First-principles data

Within DFT-r2SCAN, Ge2 Nb1 O6 Zr1 [P4/mmm, no. 123] is found to have a density of states within about 0.2 eV of the Fermi energy of 0.358 states/eV per atom.
Within DFT-PBEsol, praseodymium magnesium tin oxide (Pr<sub>2</sub>MgSnO<sub>6</sub>) [P4/mmm, no. 123] is found to have a lattice parameter along the a axis of 3.945 Å, a cell length c of 7.951 Å, a ρ<sub>calc</sub> of 6.991 g/cm^3, an average nearest-neighbour interatomic distance of 2.097 Å, a d<sub>min</sub>(Pr–first shell) of 2.604 Å and a maximum first-shell bond length around praseodymium of 3.011 Å.
intermetallic CaTl<sub>3</sub> [Pm-3m, no. 221] was studied in DFT-PBEsol (remark: doubtful), where its Fermi velocity averaged over the Fermi surface equals 9.033 10⁵ m/s.
indium gallium aluminum arsenide (In<sub>2</sub>GaAl<sub>2</sub>As<sub>5</sub>) [R3m, no. 160] (-3% (11-20) biaxial strain, out-of-plane dimension fixed) was studied in DFT-PBEsol, where its strain energy per atom equals 23.24 meV per atom and its mean in-plane stress σ<sub>∥</sub> (positive = tensile) equals -5.235 GPa.
Al2 As3 Ga4 P3 [P1, no. 1] (ε = -3% along [010], all other strain components zero) was studied in PET-MAD-S 1.6+D3(BJ) (machine-learned potential), where its strain energy per atom equals 8.734 meV per atom and its uniaxial stress σ (positive in tension) equals -4.502 GPa.
intermetallic FeCoPtNi [Pmmm, no. 47] was studied in revPBE, where its net spin moment equals 1.40 Bohr magnetons per atom. As measured, Fe0.25Co0.25Ni0.25Pt0.25 (alloy, Fm-3m) has a saturation moment per atom of 1.464 μB (magnetization isotherm at 50 K).
Mg2CdZnO4 [Pm] (-0.8% biaxial strain in the (001) plane) was studied in DFT-PBEsol, where its strain energy per atom equals 0.860 meV per atom and its mean in-plane stress σ<sub>∥</sub> (positive = tensile) equals -1.208 GPa.
Within DFT-PBE, bismuth arsenide [P6<sub>3</sub>/mmc, no. 194] (remark: doubtful) is found to have a density of states within about 0.2 eV of the Fermi energy of 0.331 states/eV per atom.
Within PET-OMat-S (machine-learned potential), intermetallic WMoNi<sub>2</sub> [Pmm2, no. 25] ((100) in-plane biaxial strain of +1.6%) is found to have a volume of 13.5 A^3/atom.
Within PW91, Ge2 Hf1 Ni1 Si2 [C2, no. 5] is found to have a density of states within about 0.2 eV of the Fermi energy of 0.495 states/eV per atom.
Within DFT-PBE, magnesium mercury zinc oxide (MgHgZn<sub>2</sub>O<sub>4</sub>) [P3m1, no. 156] is found to have a lattice parameter along the a axis of 3.346 Å, a cell length c of 11.25 Å, a ρ<sub>calc</sub> of 6.391 g/cm^3, an average nearest-neighbour interatomic distance of 2.021 Å, a d<sub>min</sub>(Zn–first shell) of 1.963 Å and a maximum first-shell bond length around zinc of 2.038 Å.
Within DFT-PBE, intermetallic TiCo<sub>2</sub>Al [P4/mmm, no. 123] is found to have a volume of 12.4 A^3/atom.
rock-salt InP [Fm-3m] was studied in DFT-PBEsol, where its volume equals 20.3 A^3/atom. Experiment gives InP (F-43m) a volume of 25.41 Å³/atom (diffraction).
In1 K1 P2 S7 [C2, no. 5] ((010) in-plane biaxial strain of +1.5%) was studied in DFT-PBEsol, where its volume equals 25.3 A^3/atom. In experiments on unstrained In1 K1 P2 S7 (C2), the volume is 24.74 Å³/atom (diffraction).
Within DFT-PBEsol, intermetallic Mo<sub>3</sub>Ru<sub>6</sub>Co [P3m1, no. 156] ((0001) in-plane biaxial strain of -1.5%) is found to have a relative change in the (0001) interplanar spacing of 1.028 %.
Within PET-OMat-S (machine-learned potential), D022 VNi<sub>3</sub> (uniaxial strain ε = +0.5% along [001]) is found to have a strain energy per atom of 0.169 meV per atom and a uniaxial stress σ (positive in tension) of 0.935 GPa.